Simulation summary

r2SCAN run on FeZn2 in I4/mmm, (110) surface, 9.1 Å film finished: electronic density of states near the Fermi level (within about 0.2 eV) = 0.494 states/eV per atom, maximum spin magnetic moment on a single atom = 2.937 Bohr magnetons
LDA run on C3 In1 Ta4 in P6₃/mmc finished: electronic density of states near the Fermi level (within about 0.4 eV) = 0.281 states/eV per atom
BEEF-vdW run on S2 Se2 Y3 in C2/m, (001) facet, slab thickness = 13.6 Å finished: work function = 4.03 eV
r2SCAN run on Mo3 N4 Nb1 in P3m1, C_N center (site 4 of 8), with 12.5% carbon finished: unit-cell edge length a = 2.881 Å, unit-cell edge length c = 22.91 Å, average bond length at the dopant site (6 nearest neighbors) = 2.211 Å, ΔV/V (per-atom volumes) = 0.985 %
HSE06+D3(BJ) run on Ge1 S1 Se9 Sn4 in Cm, freestanding sheet, 2L (remark: doubtful) finished: E_vac − E_VBM = 6.36 eV
r2SCAN+SOC run on Ti2Se3 in R-3c, (10-11) surface, 5.2 Å film (remark: doubtful: it includes the strain energy of another functional's geometry) finished: surface energy = 0.48 J/m²
PBEsol run on Al3 N4 Ti1 in I4/mmm, neutral V_Al center (site 1 of 2), 40-atom supercell, referenced to the pure elements finished: energy of formation = 1.15 eV
DD-RSH-CAM run on Ga3P2As in C2/m finished: theoretical widest band gap in the vicinity of the Fermi level = 1.036 eV, theoretical HOMO-LUMO gap = 1.036 eV
PET-OMat-S (machine-learned potential) run on C1 N6 Nb1 W6 in P3m1 finished: bulk modulus B = 355 GPa
r2SCAN+SOC run on Al1 Au1 Hf1 Ni1 in P3̄m1, neutral V_Au center, periodic cell with 32 atoms finished: electronic density of states near the Fermi level (within about 0.4 eV) = 0.431 states/eV per atom
PET-OMAD-S (machine-learned potential) run on Ge2 Pb1 Se8 Sr3 in C2 finished: aggregate shear-wave velocity VS = 1.672 km s⁻¹, Debye temperature from elastic wave velocities = 183.2 K
PBEsol run on diiron nitride in P3̄1m (remark: doubtful: the average over energy may be far from the value at the Fermi level itself, and can even change the other way) finished: electronic density of states near the Fermi level (within about 0.4 eV) = 1.023 states/eV per atom
AM05 run on Cd1 Hg3 Se5 Zn1 in Imm2, Bi_Se center (site 4 of 5), 1-in-15 replacement (remark: doubtful: it includes the strain energy of another functional's geometry) finished: substitution energy = 1.98 eV
vdW-DF run on Cu7 Zn1 in Fm3̄m, neutral V_Cu center (next to 12 Cu), Cu-rich environment, 32 atoms per supercell (remark: doubtful: it includes the strain energy of another functional's geometry) finished: energy of formation = 0.71 eV
HISS run on Ba1 Mg1 O2 in P4/nmm, (100) facet, slab thickness = 9.8 Å finished: theoretical smallest valence-to-conduction band gap at the same k-point = 4.482 eV
PBEsol run on Cd1 Mg2 S2 Se1 in Cmc2₁, (010) facet, slab thickness = 7.1 Å finished: surface energy = 0.47 J/m²
r2SCAN run on Ir4 Ru1 in R3̄m finished: theoretical E_gap = 0.00 eV
rev-vdW-DF2 run on SiBiTe3 in P-31m finished: theoretical E_gap = 0.63 eV [expt.: SiBiTe3 (R-3): band gap 0.25 eV (infrared absorption edge)]
LDA run on Ag7 Au3 Zn1 in P3, Cu_Au center, 1-in-9 replacement (remark: doubtful: it includes the strain energy of another functional's geometry) finished: substitution energy = 0.41 eV
r2SCAN run on As2 Ba1 Mn1 O8 in C2/m, (110) facet, slab thickness = 8.9 Å (remark: not the ground state) finished: E_vac − E_VBM = 6.56 eV
HSE06 run on Al2 In1 P2 Sb1 in P3m1 (remark: doubtful) finished: theoretical E_gap = 0.22 eV
r2SCAN run on InAlSe2 in C2/c, (001) surface, 12.3 Å film finished: surface energy = 0.46 J/m²
HSE06 run on Ba2Sr7 in P-3m1, neutral Ba interstitial, 36-atom cell finished: electronic density of states near the Fermi level (within about 0.4 eV) = 1.206 states/eV per atom
PBEsol run on AuSn in Pnma, (001) surface, 11.1 Å film finished: mean NN distance = 2.801 Å, separation of the film's two opposite outermost atomic planes = 9.171 Å, minimum interatomic distance = 2.769 Å
r2SCAN run on Cd2Zn2S3Se in Fmm2, Cu substituting for Zn, 25% Cu finished: unit-cell edge length a = 7.953 Å, b-axis length = 8.003 Å, unit-cell edge length c = 11.46 Å, average bond length at the dopant site (4 nearest neighbors) = 2.333 Å, ΔV/V (per-atom volumes) = -1.381 %
MS1 run on A15 V₃Ir, Au_Ir center, 1-in-8 replacement (remark: doubtful: it includes the strain energy of another functional's geometry) finished: substitution energy = 1.53 eV
PBEsol run on Pd1 Rh4, slab cut parallel to the (001) plane, t_film ≈ 14 Å, surface ∥ parent {110}_cubic finished: unit-cell edge length a = 2.687 Å, b-axis length = 3.791 Å, mean NN distance = 2.603 Å, height difference Δz between the highest and lowest atoms = 11.86 Å
LDA run on C1 N3 Zr4 in P4/mmm, S_C center, 1-in-4 replacement finished: electronic density of states near the Fermi level (within about 0.4 eV) = 0.312 states/eV per atom
PBEsol run on Cr2 O8 Sr1 Y1 in I4̄m2, Co_Cr center (site 2 of 2), 1-in-6 replacement finished: electronic density of states near the Fermi level (within about 0.4 eV) = 0.479 states/eV per atom, spin polarization near EF = -13.46 %, total spin moment per cell = 4.112 Bohr magnetons, maximum spin magnetic moment on a single atom = 2.807 Bohr magnetons
LDA run on Al4 Au1 Pd1 in P4/mmm, (101) facet, slab thickness = 13.7 Å finished: electronic density of states near the Fermi level (within about 0.2 eV) = 0.429 states/eV per atom
LDA run on As4 Co6 Hf1 in P6̄m2 finished: electronic density of states near the Fermi level (within about 0.4 eV) = 0.743 states/eV per atom
HSE06 run on Pt3 Ti2 Zn2 in R3̄m, (0001) facet, slab thickness = 13.2 Å finished: electronic density of states near the Fermi level (within about 0.2 eV) = 0.311 states/eV per atom